According to rVV10, ordered W0.5Mo0.5Te2 [P-6m2, hexagonal] (-0.8% uniaxial strain along [1-100]) has an average volume per atom of 26 Å3/atom.

In the lab, Y (P63/mmc) at ambient pressure shows a volume of 33.01 Å³/atom (diffraction). According to DFT (PBEsol), yttrium (Y) [Fm-3m, cubic] (at 6 GPa) has an average volume per atom of 27 Å3/atom.